First-principles data

When a V$_\text{O}^{0}$ center (site 1 of 7) in orthorhombic La$_{2}$O$_{7}$Ti$_{2}$ (Cmc2$_{1}$) (44-atom cell, from the pure elements) is calculated with PBEsol, the formation energy E$_{f}$ is 5.39 eV.
We ran PBEsol on a (010)-oriented surface of orthorhombic As$_{4}$Sr$_{3}$ (Fdd2) (4.4 Å film) and found that its EA is 2.38 eV.
When vacancy-ordered double perovskite Br$_{6}$Cs$_{2}$Pt is calculated with LAK, the calculated E$_{g}$ is 1.73 eV. Experiment gives Br6Cs2Pt (Fm-3m) an optical gap of 1.88 eV (powder).
When a (110)-oriented surface of orthorhombic S$_{4}$SnTi (Imma) (7.5 Å film) is calculated with HSE03, the calculated lowest direct band-gap energy E$_{dir}$ is 1.206 eV.
We ran PBEsol on an Au$_\text{Ag}$ center in cubic AgCu$_{4}$Sm (F$\bar{4}$3m) (1 in 4) (remark: not the ground state) and found that its substitution energy E$_{sub}$ is -0.61 eV.
When a (11$\bar{2}$0)-oriented surface of rhombohedral AlInO$_{4}$Zn (R3m) (4.9 Å film) is calculated with PBE, the mean nearest-neighbour (NN) spacing is 1.904 angstrom, the vertical distance between the film's topmost and bottommost nuclei is 3.545 angstrom and the minimum atomic pair distance r$_{min}$ is 1.764 angstrom.
We ran PBE on AgAl (R-3m) and found that its lattice constant a is 2.959 angstrom, its cell length c is 26.96 angstrom, its density is 6.571 g cm⁻³, its mean nearest-neighbour (NN) spacing is 2.758 angstrom and its minimum atomic pair distance r$_{min}$ is 2.758 angstrom. In the lab, AgAl (R-3m) shows a = 2.975, c = 26.884 Å (diffraction).
When a (110)-oriented surface of B2 AgSc (Pm$\bar{3}$m) (7.3 Å film) is calculated with PW91, the near-Fermi-level density of states (DOS, window half-width ≈ 0.2 eV) is 1.197 states/eV per atom.
We ran PBE on hexagonal Cu$_{2}$MgSn (P6$_{3}$/mmc) and found that its lattice constant a is 4.497 angstrom and its cell length c is 7.757 angstrom.
We ran PET-MAD-S 1.6 (machine-learned potential) on wurtzite HgS (P63mc) and found that its formation energy from the elements is -0.23 eV/atom. When HgS (P3121) is measured, the formation enthalpy is -58.2 kJ/mol (298 K, red form).
When InAlAsSb (R3m) is calculated with PBE, the cell volume per atom is 29.9 Å³ per atom.
We ran WC on Li4SiGe3O10 (P1) (remark: doubtful: it includes the strain energy of another functional's geometry) and found that its alloy formation enthalpy from the Ccc2 parent compounds Li$_{2}$Si$_{2}$O$_{5}$ and Li$_{2}$Ge$_{2}$O$_{5}$ is 4.263 meV per atom.
We ran rVV10 on a nanosheet of rhombohedral GeSb$_{2}$Te$_{4}$ (R3m) (2 layers) (remark: doubtful) and found that its work function Φ is 5.37 eV.
When wurtzite CdS is calculated with HSE06@PBE, the calculated E$_{g}$ is 2.04 eV. In experiments on it, the band gap is 2.42 eV (wurtzite, at Γ).
We ran PBEsol on a V$_\text{Cd}^{0}$ center (next to 3 S and 1 Se) in trigonal ordered CdS$_{0.5}$Se$_{0.5}$ (P3m1) (36-atom cell) and found that its mean outward displacement of first-shell atoms from the defect site is -0.118 angstrom and its max. displacement of host atoms is 0.289 angstrom.
We ran MS2 on orthorhombic CuSn$_{4}$ (Ccce) and found that its near-Fermi-level density of states (DOS, window half-width ≈ 0.2 eV) is 0.413 states/eV per atom.